First-principles data

Ag2CdHfS2Te2 (No. 42) by rev-vdW-DF2 => cell volume per atom 29 Å³/atom
CsLaTi2O6 (No. 12) by DFT-LDA => cell volume per atom 17 Å³/atom
Ga3AlAs3Sb (No. 160) by DFT (PBEsol) => cell volume per atom 24 Å³/atom
CoIrGe2Si2 (No. 166) by HSE06 hybrid DFT => cell volume per atom 15 Å³/atom
Cs2KAc3Te6 (No. 12) by r2SCAN meta-GGA => cell volume per atom 45 Å³/atom
ZrCu2SiGe (No. 63) by r2SCAN+SOC => cell volume per atom 15 Å³/atom
Mg3Rh2Cu (No. 123) by rSCAN => cell volume per atom 15 Å³/atom
titanium disilicide (No. 11) by MACE-MPA-0 (machine-learned potential) => cell volume per atom 14 Å³/atom [experiment: TiSi2 (Fddd): volume = 14.14 Å³/atom (diffraction)]
Mg2AuRh (No. 123) by PET-OMAD-S (machine-learned potential) => cell volume per atom 16 Å³/atom
α-tin monosulfide (No. 62), at p = 3 GPa by r2SCAN-L => cell volume per atom 23 Å³/atom [experiment: SnS (Pnma) at ambient pressure: volume = 24.54 Å³/atom (diffraction)]
ZrNbAl6 (No. 12) by AM05 => cell volume per atom 16 Å³/atom
TiMo2Al2 (No. 127) by DFT (PBEsol) => cell volume per atom 15 Å³/atom
GaAuBi2 (No. 160), at p = 3 GPa by DFT (PBEsol) => cell volume per atom 29 Å³/atom
WMo3 (No. 65) by HSE06 hybrid DFT => cell volume per atom 16 Å³/atom
Sr2CoO3 (No. 71) by HSE06 hybrid DFT => cell volume per atom 14 Å³/atom
manganese disulfide (No. 166) by DFT-LDA (remark: doubtful) => cell volume per atom 16 Å³/atom [experiment: MnS2 (Pa-3): volume = 18.76 Å³/atom (diffraction)]
In3GaSe2S2 (No. 160), uniaxially strained by -1.5% along [11-20] by HSE06+D3(BJ) => cell volume per atom 25 Å³/atom
Ag2CuAl (P4mm) by PET-MAD-S 1.6 (machine-learned potential) (remark: doubtful: it relaxed to a cell whose proportions differ from the given one's by over 8%) => cell volume per atom 15 Å³/atom
Nb2WMo (No. 225) by DFT (PBEsol) => cell volume per atom 16 Å³/atom
SnTeSe (Pmn21) by SG4 => cell volume per atom 29 Å³/atom
rutile vanadium dioxide (No. 136) by r2SCAN meta-GGA => cell volume per atom 10 Å³/atom [experiment: volume = 9.77 Å³/atom (diffraction)]
Mg3SSe2 (No. 71) by PBEsol+D3 => cell volume per atom 19 Å³/atom
In2AlBAs4 (No. 38) by r2SCAN meta-GGA => cell volume per atom 23 Å³/atom
Ti3Ir2NiZn3 (No. 189) by r2SCAN+rVV10 => cell volume per atom 14 Å³/atom